Formula & Space group & Theory & Result \\
\hline
Y7V8O24 & Cm, #8 & r²SCAN & theoretical electronic band gap 0.20 eV \\
strontium calcium orthosilicate & P21/c, #14 & PBEsol ΔSCF, scaled to measurement & estimated position of the lowest-energy 4f–5d absorption of trivalent cerium 3.88 eV \\
CdGa2SiP4(102) & I-42m, #121 & r²SCAN & surface energy per unit area 0.85 J m⁻² \\
Fe2CoNiAs8 & P-1 & r²SCAN & site magnetic moment (max.) 1.17 Bohr magnetons; saturation magnetisation μ_0M_s 0.02 T; magnitude of the spin polarization at the Fermi level 20 %; FM stabilisation energy against the most favourable competing order -16 meV per magnetic atom \\